Calculated properties

Calculations on Sr5NbN5 (space group No. 57) with hybrid DFT (HSE06) yield a high-frequency dielectric constant ε_∞ of 5.17, a frequency of the softest optical mode at the Brillouin-zone center of 31 cm⁻¹ and a wavenumber of the highest vibrational mode at the Brillouin zone center with TO–LO splitting of 794 cm⁻¹.
With DFT (PBE), we obtain for CsNa5O3 (space group P4/nmm) a volume of 17.8 Å³/atom.
With DD-r2SCANH with spin-orbit coupling, we obtain for MgZn3Te4 (space group No. 121) a calculated E_gap of 2.53 eV. Experiment gives MgZn3Te4 (alloy, F-43m) a band gap of 2.4 eV (UV-vis-NIR transmittance).
Calculations on MgZn2BeTe4 (space group No. 31) with hybrid DFT (HSE06) yield a calculated E_g (direct) of 2.71 eV.
Calculations on NiPdPt2O6 (space group Cmmm) with r2SCAN+U yield a ferromagnetic stabilization energy at fixed geometry of -4.1 meV per magnetic atom, a change in ferromagnetic stabilization energy per 1% increase in volume of -0.01 meV per magnetic atom, a moment magnitude with parallel spin alignment relative to that with antiparallel alignment of 1.01 and an excess volume ΔV/V of the FM configuration over the antiparallel configuration of 0.00 %.
With r2SCAN+U, we obtain for MnTi2O4 (space group No. 76) a maximum magnetic moment on an individual atom of 4.02 Bohr magnetons, a volume magnetization μ_0M of 0.43 T and an energy advantage of parallel spin alignment over the best alternative arrangement of -23 meV per magnetic atom.
With r2SCAN+rVV10, we obtain for Mg5TeO6(TeO3)2 (space group R3) an incompressibility of 57 GPa.
With r2SCAN+rVV10, we obtain for RbCuTe (space group No. 194) a formation energy from the elements of -0.68 eV/atom.
Calculations on Rb2CuFeCl6 (space group No. 139) with r2SCAN+U+rVV10 yield a volume of 23.7 Å³/atom.
Calculations on RbLi4Br5 (space group No. 4) with DFT (PBE) yield a total magnetic moment per atom of 0.00 Bohr magnetons per atom.
With TASK, we obtain for Ag2CaO2 (space group No. 141) a calculated TASK band gap indirectness (E_dir − E_g) of 0.00 eV.
With r2SCAN+rVV10, we obtain for UNCl3 (space group No. 63) a total magnetic moment per atom of 0.00 Bohr magnetons per atom.
With hybrid DFT (HSE06), we obtain for sodium orthosilicate (space group No. 15) a calculated E_gap of 4.91 eV.
Calculations on boron nitride (space group No. 44) with DD-RSH-CAM yield a calculated DD-RSH-CAM E_g(min. direct) − E_g(fundamental) of 0.00 eV.
With r2SCAN+D4, we obtain for bismuth copper oxytelluride (space group No. 129) a total magnetic moment per atom of 0.00 Bohr magnetons per atom.
With DFT (r2SCAN), we obtain for Ca2EuSbN (space group No. 123) an incompressibility of 61 GPa.